Simulation summary

AlBN2 (Pmc21), +3% uniaxial strain along [100] by GGA-PBEsol -> V/N 8 A^3/atom
ZnCoNiSi (F$\bar{4}$3m, #216), 6 GPa by PET-OMat-S (machine-learned potential) -> lowest ω$_{opt}$(Γ) (< 0 if imaginary) 183.6 cm-1
beta-NbNO, under uniaxial strain of -3% in the [001] direction by GGA-PBE -> longest Nb–neighbour distance in the first coordination sphere 2.176 Å, avg. transverse strain ε$_T$ 0.720 %
Al$_2$PAs (P3m1, #156) by GGA-PBEsol (remark: without LO-TO splitting) -> top zone-centre optical mode 435 cm-1
NbInSr$_3$O$_7$ (I4mm, #107) by SevenNet-l3i5 (machine-learned potential) -> E$_f$ -2.5 eV atom⁻¹
Sb$_2$GaN$_3$ (P3m1, #156) by PET-MAD-S 1.6 (machine-learned potential) -> V/N 18 A^3/atom
Ga$_2$PSb (P3m1, #156) by GGA-PBE -> theoretical energy band gap 0.0 eV
NiPt$_2$VSi$_2$ (Pmc2$_1$, #26) by GGA-PBEsol -> magnetic moment 0.3 Bohr magnetons per atom
TiZrSe$_2$Te$_2$, free-standing 2D crystal, biaxially strained in plane by +0.75% by PET-MAD-S 1.6 (machine-learned potential) (remark: without LO-TO splitting) -> top zone-centre optical mode 262 cm-1
Zn$_4$SSe$_3$ (Pmm2, #25) by rev-vdW-DF2 -> V/N 21 A^3/atom
TiBi$_2$PbO$_6$ (R3, #146), (0001) plane strained biaxially by +2% by r²SCAN -> CBM effective mass 0.81 m_e
metacinnabar (HgS) by PET-OMat-S (machine-learned potential) -> V/N 27 A^3/atom [observed: volume 25.05 Å³/atom (diffraction)]